Computed values

CdHg2Te3 [P-3m1]; BLYP; volume: 30.4 Å³/atom
Au4V [C2/m]; MACE-MPA-0 (machine-learned potential); volume: 17.2 Å³/atom
CsH4PtRb [I-4m2], +2% uniaxial strain along [100]; r2SCAN meta-GGA; volume: 22.8 Å³/atom
N2WZr [P-6]; MACE-MPA-0 (machine-learned potential); volume: 11.6 Å³/atom
MgPb3Se2Te2 [R3m]; PET-MAD-S 1.6 (machine-learned potential); volume: 30.0 Å³/atom
C4H6AuF6N2P [Pa-3]; rVV10; volume: 11.4 Å³/atom; vs experimental value: volume = 11.80 Å³/atom (90 K, diffraction)
VFe5S8 [Pm], -1.6% biaxial strain in the (001) plane; GGA-PBEsol; volume: 14.5 Å³/atom
orthorhombic barium metasilicate, +2.4% biaxial strain in the (001) plane; GGA-PBEsol; volume: 16.3 Å³/atom